Within PBE+D4, KMgLuH6 (P3m1, #156) is found to have a computed Eg (direct) of 2.044 eV. Ir4GeSi (R-3m) was studied in PET-OMat-S (machine-learned potential) (remark: without LO-TO splitting), where its maximum zone-center phonon frequency (no LO-TO splitting) equals 374 1/cm. Within DFT (PBEsol), cubic PbHfO3 (Pm-3m, #221) (at 5 GPa) is found to have a bulk modulus B0 of 198 GPa. Measurements on PbHfO3 (orthorhombic perovskite, Pbam) at ambient pressure find a bulk modulus of 142 GPa. Within r2SCAN+rVV10, TiPdSi4 (F222, #22) (at 20 GPa) is found to have a N(E) within ~0.2 eV of EF of 0.491 states/eV per atom. PbSrGe2O6 (P4/mmm, #123) was studied in SevenNet-0 (machine-learned potential), where its elastic modulus C44 equals 115.5 GPa. Within optB86b-vdW, Cd2OS (P3m1, #156) (+3.6% biaxial strain in the (0001) plane) is found to have a mean atomic volume of 21.4 Å³ per atom. TiFe (Pm-3m, #221) (+3.6% biaxial strain in the (001) plane) was studied in DFT (PBE), where its mean atomic volume equals 13.7 Å³ per atom. In the lab, unstrained TiFe (Pm-3m) shows a volume of 13.18 Å³/atom (diffraction). Within DFT (PBEsol), tetragonal WO3 (P4/nmm, #129) (-3% biaxial strain in the (001) plane) (remark: doubtful) is found to have an average electron effective mass of 0.25 mₑ. Experiment gives unstrained WO3 (P21/c) an electron mass of 0.9 m_e (298 K, approximate value). Sn4S7Te (R3m) was studied in DFT (LDA) (remark: doubtful: the gap is so narrow that the bands may be crossed or inverted), where its computed Eg (direct) equals 0.151 eV. Al2NP (P3m1, #156) (-2.4% biaxial strain in the (0001) plane) was studied in DFT (PBE) (remark: without LO-TO splitting), where its maximum zone-center phonon frequency (no LO-TO splitting) equals 627 1/cm. Within DFT (PBE), NaAgClBr (R3m, #160) (remark: doubtful; without LO-TO splitting) is found to have a maximum zone-center phonon frequency (no LO-TO splitting) of 164 1/cm. SiC (P63/mmc, #194) was studied in DFT (PBEsol), where its theoretical density equals 3.983 g/cm^3, its average nearest-neighbor distance ⟨dNN⟩ equals 2.029 angstrom, its a equals 2.854 angstrom, its cell length c equals 4.738 angstrom and its minimum Si–neighbor distance d_min equals 2.029 angstrom. Experiment gives SiC (α (6H), P63mc) a density of 3.2 g/cm³. NbCo3 (Pm-3m, #221) (on the lattice of NbIr3) was studied in PET-OMat-S (machine-learned potential), where its shear modulus (VRH average) equals 57.28 GPa, its polycrystalline Young's modulus (Hill) equals 132.2 GPa, its elastic modulus C11 equals 115.5 GPa, its elastic modulus C12 equals 37.72 GPa and its elastic modulus C44 equals 74.26 GPa. Within optB88-vdW, Ge3Si3N8 (P-6, #174) (+1.5% biaxial strain in the (0001) plane, other dimensions held) is found to have an average electron effective mass of 0.34 mₑ. Within PBEsol+D3, Li5ClBr4 (I4/mmm, #139) (remark: doubtful) is found to have a hole effective mass (harmonic mean over directions) of 1.155 mₑ. Ti4Nb4Si5Ge3 (Pm, #6) was studied in PET-OMat-S (machine-learned potential), where its shear modulus (VRH average) equals 53.29 GPa, its polycrystalline Young's modulus (Hill) equals 140.9 GPa, its isotropic Poisson ratio (VRH) equals 0.322, its aggregate compressional wave velocity VP equals 5.831 km s⁻¹, its aggregate shear-wave velocity VS equals 2.987 km s⁻¹ and its Debye temperature from elastic constants equals 395.2 K.